Computed values

Cu2O2Pb in C2/c, #15
functional: DFT-PBE
remark: doubtful
ρ_calc: 7.810 g/cc
c-axis lattice parameter: 6.094 Å
lab value: a = 8.223, b = 8.289, c = 6.015 Å (diffraction, on the paper's own axes)

AuCl6Na2Y in Fm-3m, #225
functional: SevenNet-0 (machine-learned potential)
minimum optical phonon frequency ω_min at the Γ point (imaginary modes negative): -101.9 cm-1

ordered In0.5Ga1.5O3 in R3, #146, +2.4% biaxial strain in the (0001) plane
functional: PBE+D3(BJ)
calculated electronic band gap: 1.74 eV
lab value: In0.5Ga1.5O3 (alloy, monoclinic beta-Ga2O3 type (dominant), C2/m): band gap 4.55 eV (film)

FePtPdNi in Pmmm, +2.4% biaxial strain in the (010) plane, other dimensions held
functional: EAM (force field)
strain-induced change in total energy: 17.90 meV per atom
avg. in-plane stress (+ = tension): 8.791 GPa

As2Ga3P in Cm, #8, +2% uniaxial strain along [010]
functional: MACE-MPA-0 (machine-learned potential)
strain-induced change in total energy: 2.808 meV per atom
uniaxial stress (tension positive): 1.958 GPa

Ge3N8Zr3 in R3, #146
functional: PET-OMAD-S (machine-learned potential)
formation energy: -0.75 eV atom⁻¹

Co2Ni3Si10 in R-3m, #166, -0.8% biaxial strain in the (0001) plane
functional: SevenNet-l3i5 (machine-learned potential)
strain-induced change in total energy: 0.941 meV per atom
avg. in-plane stress (+ = tension): -1.424 GPa

Ga2AlAs2Sb in P3m1
functional: r2SCAN+rVV10
G_VRH: 39.21 GPa
isotropic Young's modulus in the Voigt–Reuss–Hill (VRH) scheme: 98.44 GPa
c11: 123.2 GPa
c12: 41.42 GPa
c13: 32.74 GPa
c33: 144.1 GPa

antiperovskite BPbSc3
functional: DFT (LDA)
average DOS within approximately ±0.2 eV of the Fermi level: 0.279 states/eV per atom
G_VRH: 74.22 GPa
isotropic Young's modulus in the Voigt–Reuss–Hill (VRH) scheme: 174.3 GPa
c11: 209.6 GPa
c12: 29.11 GPa
c44: 65.10 GPa

ordered Hf0.25Ti0.75O2 in C222, #21, +1.2% uniaxial strain along [010]
functional: DFT (LDA)
a-axis lattice constant: 5.341 Å
cell parameter along the b axis: 9.871 Å
c-axis lattice parameter: 5.347 Å
ρ_calc: 5.302 g/cc
nearest-neighbor distance averaged over all atoms: 1.921 Å
shortest bond length from Ti to its first coordination sphere: 1.894 Å

elemental tin (Sn) in I4/mmm, #139
functional: DFT-PBE
remark: without LO-TO splitting
highest phonon wavenumber at q = 0 (without LO–TO splitting): 189 cm-1
lab value: Sn (beta-Sn, body-centred tetragonal, I41/amd): highest zone-centre phonon 125.1 cm⁻¹ (300 K, Raman scattering)

MnNiPtRu in Pmmm, #47
functional: DFT-PBEsol
average DOS within approximately ±0.2 eV of the Fermi level: 1.094 states/eV per atom
mean Fermi velocity ⟨vF⟩: 3.073 10⁵ m/s
spin polarization near EF: 33.32 %
largest local spin magnetic moment μ_spin: 2.769 Bohr magnetons

ordered Ge0.5Si0.5O2 in I-4, #82, -3% biaxial strain in the (001) plane
functional: DFT-PBEsol
remark: doubtful
nearest-neighbor distance averaged over all atoms: 1.661 Å

vanadium difluoride (VF2) in P4_2/mnm, #136, -0.5% biaxial strain in the (001) plane
functional: PBE+U
me*: 0.54 m_0

vanadium(IV) selenide (VSe2) in Pa-3, #205
functional: PBE+D3(BJ)
ρ_calc: 5.975 g/cc
nearest-neighbor distance averaged over all atoms: 2.511 Å
a-axis lattice constant: 6.147 Å
shortest distance between vanadium and a neighbouring atom: 2.565 Å

zinc blende Si0.5Ge0.5, -0.8% biaxial strain in the (110) plane
functional: WC
volume: 21.2 Å3/atom

metallic silver (Ag) in R-3m, #166
functional: DFT (r2SCAN)
volume: 17.3 Å3/atom
lab value: Ag (Fm-3m): volume 17.05 Å³/atom (293 K, diffraction)

GaH4Rb in I-4m2, #119
functional: DFT-PBEsol
volume: 16.4 Å3/atom

scandium orthotantalate (ScTaO4) in P-4m2, #115, at 4 GPa
functional: DFT-PBEsol
a-axis lattice constant: 3.469 Å
c-axis lattice parameter: 5.095 Å
ρ_calc: 7.852 g/cc
nearest-neighbor distance averaged over all atoms: 2.012 Å

AlN3Sc2 in I4/mmm, #139
functional: DFT-PBEsol
c44: 183.0 GPa
νH: 0.195
isotropic aggregate VP: 10.18 km/s
transverse wave speed cT in a polycrystalline solid: 6.266 km/s
Debye temperature from elastic wave velocities: 943.6 K

Mn3Fe3Sn2 in P-6m2
functional: DFT (LDA)
average DOS within approximately ±0.2 eV of the Fermi level: 0.898 states/eV per atom
spin polarization near EF: 22.68 %
largest local spin magnetic moment μ_spin: 1.698 Bohr magnetons

cubic lead hafnium oxide in Pm-3m, #221
functional: PW91
volume: 14.4 Å3/atom
lab value: PbHfO3 (Pbam): volume 13.97 Å³/atom (diffraction)

NiO in Fm-3m, +2% biaxial strain in the (001) plane
functional: DFT-PBEsol
remark: not the ground state
volume: 8.9 Å3/atom
lab value: unstrained NiO (Fm-3m): volume 9.12 Å³/atom (diffraction)

CNTa2 in P-6m2, #187, +2.4% uniaxial strain along [0001]
functional: SevenNet-0 (machine-learned potential)
volume: 11.5 Å3/atom